{"formula": "Ba3Pt3Al2ZnIn3", "sg": "Cm", "xc": "r2SCAN", "density of states within about 0.4 eV of the Fermi level [states/eV per atom]": 0.538, "highest zone-centre vibration of the computed cell [cm⁻¹]": 306.0, "energy of mixing from BaPtZnIn and BaPtAlIn in the R3m structure [meV/atom]": -5.039}
{"formula": "Zr2GeTiO8", "sg": "I-4", "xc": "PBEsol", "energy of formation [eV/atom]": -2.99}
{"formula": "Li2AgInCl6", "sg": "R3", "xc": "r2SCAN", "lowest optical phonon at the zone centre (negative if imaginary) [cm⁻¹]": 42.56, "mean electronic relative permittivity": 3.362, "long-wavelength refractive index (mean over directions)": 1.834}
{"formula": "rhombohedral perovskite LaGaO3", "case": "(0001) in-plane biaxial strain of +3.6%", "xc": "r2SCAN", "strain normal to the (0001) plane [%]": -2.110}
{"formula": "GaNbO4", "sg": "F-43m", "xc": "HSE06", "mean electron mass [m_e]": 0.77}
{"formula": "SiP", "sg": "C2/m", "case": "under uniaxial strain of +1.5% in the [010] direction", "xc": "LC-ωPBE", "theoretical band gap [eV]": 5.80, "measured": "unstrained SiP (Cmc21): band gap = 1.71 eV"}
{"formula": "NaCu2AsTe4", "sg": "I-42m", "xc": "PBEsol", "volume [Å³/atom]": 28.9}
{"formula": "zincblende MgSe", "sg": "F-43m", "case": "(111) in-plane biaxial strain of -1.2%", "xc": "DD-r²SCANH", "theoretical band gap [eV]": 4.60, "measured": "unstrained MgSe (zincblende, F-43m): band gap = 4.0 eV"}